* zinc yttrium gallium silicide (Zn₂Y₆Ga₃Si) (space group I4mm, tetragonal): HSE12+SOC computed bandgap energy 0.00 eV
* V2Rh2ZnIn (space group P4mm): HSE06 computed bandgap energy 0.00 eV
* B1 Bi1 Ca1 O4 (space group C2/m, monoclinic): HSE06 computed bandgap energy 4.78 eV
* Al3 P5 Sb2 (space group I4̄m2, tetragonal), at a pressure of 3 GPa: HISS computed bandgap energy 0.00 eV
* silicon ditelluride (space group I4̄2d, tetragonal): GW (G0W0@HSE06) computed bandgap energy 2.14 eV
* silver iridium sulfide (AgIrS₂) (space group R3̄m, rhombohedral): CAM-B3LYP computed bandgap energy 4.13 eV
* mercuric telluride (space group F4̄3m, cubic), uniaxially strained by +3% along [111], zero transverse strain: MN15 computed bandgap energy 0.91 eV [experiment: unstrained HgTe (zincblende, F-43m): band gap = 0.0 eV (298 K, zero-gap, direct)]
* B2 Ge1 Mg1 N4 (space group I4̄2m, tetragonal): rev-vdW-DF2 computed bandgap energy 3.09 eV
* SbInO3 (space group R3c): LDA computed bandgap energy 2.92 eV
* Ge2 S5 Sb1 Sc1 (space group Cm, monoclinic): HSE12+SOC computed bandgap energy 1.86 eV
* zirconium selenide (ZrSe) (space group P4/nmm, tetragonal), keeping the ZrS lattice: HSE06 computed bandgap energy 0.00 eV
* vanadium diphosphide (space group C2/m, monoclinic), [001] axis strained uniaxially by +0.8%: HSE06 computed bandgap energy 0.00 eV
* Ba2YAgO4 (space group P4/mmm): vdW-DF3-opt1 computed bandgap energy 1.93 eV
* Ag2 Hf1 Li1 Na1 S4 (space group P4̄2m, tetragonal), +2% (001) biaxial strain, out-of-plane dimension fixed: HSE06 computed bandgap energy 2.76 eV
* CaTi2O4-type magnesium aluminum oxide, uniaxially strained by +1% along [001], zero transverse strain: r2SCANh computed bandgap energy 6.95 eV
* Pt-Au compound Pt₅Au (space group Cmmm, orthorhombic): HSE06 computed bandgap energy 0.00 eV
* Fe-Ni-Cu compound FeNi₂Cu (space group P4/mmm, tetragonal), keeping the FePd₂Cu lattice: HSE06 computed bandgap energy 0.00 eV
* ordered Hg₀.₅Zn₀.₅S (space group I4̄2d, tetragonal), at a pressure of 4.5 GPa: HSE06 computed bandgap energy 1.76 eV
* La-Au-Cu-Ga compound LaAuCuGa (space group R3m, rhombohedral): WC computed bandgap energy 0.00 eV
* Ta-Mo compound TaMo₈ (space group I4/mmm, tetragonal): HSE12 computed bandgap energy 0.00 eV
* ScYN2 (space group Pmmm): HSE06 computed bandgap energy 0.99 eV
* 8H-silicon carbide (space group P6₃mc, hexagonal), [11̄00] axis strained uniaxially by -1.5%: HSE06 computed bandgap energy 2.48 eV [experiment: unstrained SiC (8H, P63mc): band gap = 2.86 eV (indirect, exciton gap)]
* potassium thallium indium chloride (KTlIn₂Cl₄) (space group P2/m, monoclinic), keeping the RbTlIn₂Cl₄ lattice: PBEsol computed bandgap energy 1.86 eV
* K2NiF4-type C2S, +1% (100) biaxial strain: HSE06 computed bandgap energy 6.10 eV
* scandium vanadate (space group I4₁/amd, tetragonal), keeping the DyVO₄ lattice: PBEsol+SOC computed bandgap energy 2.52 eV [experiment: unstrained ScVO4 (I41/amd): optical gap = 3.49 eV (77 K, lowest band of the luminescence excitation spectrum)]
* CH5NO2 (space group Pc), at 4 GPa: HSE06+D3(BJ) computed bandgap energy 6.02 eV
* ordered Ga₀.₂₅Al₀.₇₅As₀.₅Sb₀.₅ (space group P3m1, trigonal), [0001]–[112̄0] shear strain: +2.25%: HISS+SOC computed bandgap energy 0.52 eV
* magnesium silicide (MgSi) (space group Pnma, orthorhombic): HSE06 computed bandgap energy 0.00 eV
* C1 Hf1 N3 Ti3 (space group P4mm, tetragonal): HSE06 computed bandgap energy 0.00 eV
* Al3 As1 N1 P1 (space group Imm2, orthorhombic): PBEsol0 computed bandgap energy 1.86 eV
* Pt1 S3 Se5 V3 (space group P3m1, trigonal): PBEsol+SOC computed bandgap energy 0.00 eV
* Mo-Co-Cu compound Mo₂Co₃Cu (space group P6̄m2, hexagonal): HSE12 computed bandgap energy 0.00 eV